DFT results

| Crystal | Space group | Case | Functional | Remark | Result | observed |
|---|---|---|---|---|---|---|
| HFeSe₂ | Pnnm, #58 | (100) biaxial strain, ε = +4.5% | DFT (PBE) | - | D(E) averaged from about 0.2 eV below to about 0.2 eV above EF 0.350 states/eV per atom; spin polarization P close to the Fermi level 26.15 %; maximum local spin moment 0.837 μB | - |
| wurtzite MgO | P6₃mc, #186 | strained +3.6% in shear between [1-100] and [0001] | DFT (PBE) | without LO-TO splitting | ω_max(Γ) 523 cm⁻¹ | unstrained MgO (rocksalt, Fm-3m): highest zone-centre phonon 396 cm⁻¹ (single crystal, 300 K, infrared spectroscopic ellipsometry) |
| Ba₂TiPbO₆ | Amm2, #38 | - | SevenNet-0 (machine-learned potential) | - | Hill shear modulus 56.06 GPa; VRH-averaged elastic modulus E 138.4 GPa; Poisson's ratio (Voigt–Reuss–Hill average) 0.234; aggregate compressional wave velocity VP 4.877 km s⁻¹; polycrystalline shear wave velocity 2.873 km s⁻¹; Debye temperature ΘD from the average sound velocity 381.8 K | - |
| cubic SrTiO3 | Pm-3m | - | DFT (PBEsol) | - | Hill shear modulus 123.4 GPa; VRH-averaged elastic modulus E 304.9 GPa; C11 362.6 GPa; C12 106.7 GPa; C44 120.5 GPa | shear modulus 115 GPa, Young's modulus 285 GPa, C11 318.1 GPa (single crystal, 293 K, ultrasonic), C12 103 GPa (cubic perovskite, 298 K), C44 123 GPa (cubic, single crystal) |
| Ga3P2As | Cm | Cm order | DFT (PBEsol) | - | a 6.746 Å; lattice parameter b 11.69 Å; unit cell dimension c 6.748 Å; theoretical density 4.582 g cm⁻³; mean NN distance 2.366 Å; ∠(a, c) of the conventional cell 109.5 deg | - |
| ordered InP₀.₅Sb₀.₅ | P-4m2, #115 | - | PBE+D3 | - | Hill shear modulus 23.21 GPa; VRH-averaged elastic modulus E 60.23 GPa; C11 84.83 GPa; C12 26.00 GPa; C13 39.08 GPa; C33 68.25 GPa | - |
| ordered W₀.₂₅Mo₀.₇₅SSe | P3m1, #156 | - | PET-MAD-S 1.6+D3(BJ) (machine-learned potential) | - | volume per atom 19 Å³ per atom | - |
| rock-salt SrO | - | - | GW (G₀W₀@PBEsol) | - | calculated direct band gap 5.123 eV | smallest direct gap 5.79 eV (NaCl type, single crystal, 2 K, direct gap at X point) |
| AlNbO₄ | P-4m2, #115 | external pressure of 5 GPa | DFT-LDA | doubtful | electron effective mass 0.70 m₀ | - |
| TiVW | Imma | - | revPBE | - | D(E) averaged from about 0.2 eV below to about 0.2 eV above EF 1.371 states/eV per atom | - |
| GeSSe | - | sheet | PW91 | - | lowest ω_opt(Γ) (< 0 if imaginary) 124.1 cm⁻¹ | - |
| BaTi₂HfO₆ | R32, #155 | - | MACE-MPA-0 (machine-learned potential) | - | lowest ω_opt(Γ) (< 0 if imaginary) -202.6 cm⁻¹ | - |
| Sc₂GeSiO₇ | Cm, #8 | (001) biaxial strain, ε = +3% | MACE-MPA-0+D3(BJ) (machine-learned potential) | - | E_strain 12.73 meV atom⁻¹; average in-plane stress (tensile positive) 5.621 GPa | - |
| ordered Ge₀.₂₅Si₀.₇₅ | Cmcm, #63 | - | PBE0@PBE | - | calculated VBM–CBM gap 1.6 eV | - |
| TaGe₂Sb | P3m1, #156 | - | rSCAN | doubtful: it includes the strain energy of another functional's geometry | heat of formation 0.4 eV atom⁻¹ | - |
| ordered Ge₀.₅Si₂.₅N₄ | Pm, #6 | -4.5% biaxial strain in (001), no Poisson relaxation | DFT (PBE) | - | mean NN distance 1.703 Å; shortest Si–neighbor distance in the first coordination shell 1.687 Å; distance from Si to its farthest first-shell neighbor 1.728 Å | - |